Simulation summary

formula & space group & system & theory & remark & volume [Å³ per atom] & expt. \\
\hline
Ti2WRu & Fm-3m & - & LDA & - & 14.4 & - \\
TaAs & I4$_1$md & uniaxial strain ε = +1% along [001] & HISS & - & 17.1 & - \\
stannite Cu2HgSnTe4 & - & - & PBEsol & - & 29.5 & - \\
RbLiHgF6 & P312 & - & r²SCAN & - & 17.3 & - \\
Cu$_8$PdPt & P4/m & - & r²SCAN & - & 12.3 & - \\
Hf$_2$ZrSe$_3$Te$_3$ & P31m & - & r²SCAN+D3(BJ) & - & 28.1 & - \\
Sr$_2$Ca$_2$Mg$_2$AsP$_3$ & Cm & - & MACE-MPA-0 (machine-learned potential) & - & 25.1 & - \\
InGa$_3$As$_4$ & Pmm2 & under biaxial strain of +1% in the (010) plane & AM05 & - & 24.9 & - \\
PuCl3 & P63/m & +4.5% biaxial strain in the (0001) plane & r²SCAN & - & 26.6 & unstrained PuCl3 (P63/m): volume = 24.99 Å³/atom (diffraction) \\
Ba$_2$BiTaO$_6$ & R$\bar{3}$ & - & r²SCAN+D3(BJ)-ATM & - & 15.7 & - \\
chalcopyrite GaAlN$_2$ & - & under biaxial strain of +2.4% in the (100) plane & CHGNet 0.3.0+D3(BJ) (machine-learned potential) & - & 11.1 & - \\
TiVB$_4$ & P6/mmm & - & PET-MAD-S 1.6 (machine-learned potential) & - & 8.1 & - \\
CsRbLi$_4$Br$_6$ & C2/m & - & PET-MAD-S 1.6 (machine-learned potential) & - & 28.5 & - \\
Cd$_2$ScGe & P4/mmm & - & LDA & - & 18.9 & - \\
W2Co6AlCu3 & I4mm & - & HSE12s & doubtful: the cell isn't fully relaxed & 13.1 & - \\
cubic Hf3N4 & I-43d & +3% uniaxial strain along [110] & r²SCAN & - & 10.9 & unstrained Hf3N4 (I-43d): volume = 10.75 Å³/atom (diffraction) \\
Sr$_2$ZnAl$_6$ & C2/m & - & PET-MAD-S 1.6 (machine-learned potential) & - & 21.7 & - \\
KBa$_2$SbO$_5$ & Immm & - & PBEsol & - & 17.3 & - \\
WRu2Li & Fm-3m & - & PBEsol & - & 13.3 & - \\
Y$_2$Zr$_2$ZnCd$_3$ & I4mm & - & PET-MAD-S 1.6 (machine-learned potential) & - & 22.9 & - \\
Mg$_6$GeO$_8$ & Fm$\bar{3}$m & under biaxial strain of -4.5% in the (001) plane & r²SCAN & - & 9.2 & - \\
In4Br3Cl & Cm & - & HSE06 & - & 33.4 & - \\
Cu$_7$AgO$_4$ & C2/m & - & PET-OMat-S (machine-learned potential) & - & 14.0 & - \\
Sr$_4$ZnCdP$_2$As$_2$ & Pm & - & PBEsol & - & 27.9 & - \\